Simulation summary

crystal  space group  system  functional  remark  ω_max(Γ) [1/cm]  experiment
Mo2AsN  P-6m2, No. 187  -  DFT-r2SCAN  without LO-TO splitting  446  -
IrCu  P4/mmm, No. 123  -  DFT-r2SCAN  without LO-TO splitting  249  -
rock-salt TiN  Fm-3m, No. 225  under uniaxial strain of -1.2% in the [110] direction  DFT-PBE  without LO-TO splitting  522  -
rock-salt LaP  -  at 8 GPa  PBE+rVV10L  without LO-TO splitting  196  -
HfPtSi  F-43m, No. 216  -  PET-OMat-S (machine-learned potential)  without LO-TO splitting  258  -
InAlPSb  P3m1, No. 156  -  DFT-PBEsol  without LO-TO splitting  404  -
LaYO3  P-6m2, No. 187  -  DFT-PBEsol  without LO-TO splitting  609  -
cubic BaSnO3  -  at 5 GPa  DFT-PBE  without LO-TO splitting  627  BaSnO3 (cubic perovskite, Pm-3m): highest zone-centre phonon = 723 cm⁻¹ (single crystal, LO3 mode, flux-grown, far-IR spectroscopy)
α-Ti  P6_3/mmc, No. 194  -1.6% biaxial strain parallel to (0001)  GFN1-xTB (tight binding)  without LO-TO splitting  303  -
Cs2TeI6  Fm-3m, No. 225  -  DFT-r2SCAN  without LO-TO splitting  157  -
rock-salt ZrC  Fm-3m  at 6 GPa  PET-OMAD-S (machine-learned potential)  doubtful: the result may have an error that comes from the set-up or the analysis; without LO-TO splitting  427  ZrC (Fm-3m) at ambient pressure: zone-centre TO phonon = 13 THz (zone-centre optical mode, TO and LO not distinguished)
LiRuIn2  Fm-3m, No. 225  -  DFT-PBEsol  without LO-TO splitting  347  -
Ti2O3  P-3m1, No. 164  -  DFT-PBEsol  without LO-TO splitting  564  Ti2O3 (R-3c): highest zone-centre phonon = 567 cm⁻¹ (298 K, Eg mode, Raman)
Ti2MoRu  P4/mmm, No. 123  -  DFT-PBEsol  without LO-TO splitting  330  -
antiperovskite Sc3InN  Pm-3m, No. 221  -  DFT-r2SCAN  without LO-TO splitting  477  -
3R-CuAlO2  -  at 4 GPa  DFT-PBEsol  without LO-TO splitting  772  CuAlO2 (rhombohedral delafossite, R-3m) at ambient pressure: highest zone-centre phonon = 767.2 cm⁻¹ (Raman spectroscopy)
hcp Lu  -  +3% biaxial strain parallel to (0001)  DFT-PBEsol  without LO-TO splitting  130  -
Y2InN3  P-3m1  -  DFT-PBE  without LO-TO splitting  548  -
CaAl2Ga2  P-3m1, No. 164  -  DFT-PBEsol  without LO-TO splitting  264  -
LiHgAs  F-43m, No. 216  -  PET-OMat-S (machine-learned potential)  without LO-TO splitting  210  -
NaN3  R-3m  started as R-3m  DFT-PBEsol  without LO-TO splitting  2213  -
LaPd2Ga2  I4/mmm, No. 139  -  PET-OMAD-S (machine-learned potential)  doubtful: it relaxed to a cell whose proportions differ from the given one's by over 8%; without LO-TO splitting  202  -
B3 AlAs  -  -  DFT-PBEsol  without LO-TO splitting  354  highest zone-centre phonon = 363 cm⁻¹ (zinc blende, Raman)
Ta2RuAg  I4/mmm, No. 139  -  DFT-r2SCAN  without LO-TO splitting  209  -